## Pd₂NiPt₃Si₄ (Amm2, #38)
r2SCAN results
volume per atom: 14 Å^3/atom

## CsNa₂F₃ (Immm, #71)
r2SCAN+SOC results
volume per atom: 17 Å^3/atom

## 2H-MoSSe
rev-vdW-DF2 results
volume per atom: 19 Å^3/atom

## CsTaAs2O8 (C2/m)
PBEsol results
volume per atom: 18 Å^3/atom

## Ti₃Co₄Zn (C2/m, #12)
r2SCAN results
volume per atom: 13 Å^3/atom

## matlockite-type BaHCl
PET-OMat-S (machine-learned potential) results
volume per atom: 24 Å^3/atom
experiment: volume 23.32 Å³/atom (diffraction)

## CoAu₃Al₆ (P3m1, #156)
MACE-MPA-0 (machine-learned potential) results
volume per atom: 16 Å^3/atom

## B19 TiAu
PET-OMat-S (machine-learned potential) results
volume per atom: 17 Å^3/atom
experiment: TiAu (Pm-3m): volume 17.23 Å³/atom (diffraction)

## Y₂SiGeO₇ (P4₃, #78)
r2SCAN results
volume per atom: 13 Å^3/atom

## ordered ZrIrSi₀.₂₅Ge₀.₇₅ (Pm, #6)
r2SCAN+rVV10 results
volume per atom: 16 Å^3/atom

## SrLa₄Ag₅ (P4/mmm, #123)
r2SCAN results
volume per atom: 28 Å^3/atom

## RuCo₂Ni₂Al₅ (Amm2, #38)
PET-OMat-S (machine-learned potential) results
volume per atom: 12 Å^3/atom

## AgAuPdSn (F4̄3m, #216)
PET-OMat-S (machine-learned potential) results
volume per atom: 18 Å^3/atom

## YbAl3 (Pm-3m)
PET-OMat-S (machine-learned potential) results
volume per atom: 19 Å^3/atom

## LaPtGa₃ (Fmm2, #42)
SevenNet-l3i5 (machine-learned potential) results
volume per atom: 20 Å^3/atom

## Sr₂SbNO₃ (Cmcm, #63)
MACE-MPA-0 (machine-learned potential) results
volume per atom: 15 Å^3/atom

## NiAu₂Zn₃ (P4/mmm, #123)
SevenNet-0 (machine-learned potential) results
remark: doubtful: it relaxed to a cell whose proportions differ from the given one's by over 8%
volume per atom: 15 Å^3/atom

## FeCoPd₄Ni₁₀ (C2/m, #12)
EAM (force field) results
volume per atom: 12 Å^3/atom

## V₆Ga₂C (I4/mmm, #139)
r2SCAN results
volume per atom: 13 Å^3/atom

## NbS₂F₂ (P1̄, #2)
r2SCAN+D3(BJ) results
volume per atom: 17 Å^3/atom

## ordered Zr₀.₂Ti₀.₈ (I4/m, #87)
PBEsol results
volume per atom: 18 Å^3/atom

## KNaMg2Bi2 (P4mm)
r2SCAN results
volume per atom: 31 Å^3/atom

## perovskite NaOsO₃
r2SCAN results
volume per atom: 11 Å^3/atom

## LaSc5Zn4 (P4/mmm)
PBEsol results
volume per atom: 20 Å^3/atom

## BeCN₂ (I4̄m2, #119)
PBEsol results
volume per atom: 9 Å^3/atom

## Sr₆TeSe₂I₆ (C2/m, #12)
r2SCAN+D3(BJ) results
volume per atom: 40 Å^3/atom

## VRu₂Zn (Immm, #71)
PBEsol results
volume per atom: 13 Å^3/atom

## ZrCoZn (P2₁/m, #11)
PET-OMat-S (machine-learned potential) results
volume per atom: 15 Å^3/atom

## MoFe₄ (I4/m, #87)
PBEsol results
volume per atom: 12 Å^3/atom

## Hf₂VC₃ (I4/mmm, #139)
PBEsol results
volume per atom: 11 Å^3/atom

## ZrS (P4/nmm, #129)
PBEsol results
volume per atom: 17 Å^3/atom
experiment: volume 19.88 Å³/atom (diffraction)

## HoCuAs₂ (P4/nmm, #129)
PBEsol results
volume per atom: 18 Å^3/atom
experiment: volume 18.34 Å³/atom (diffraction)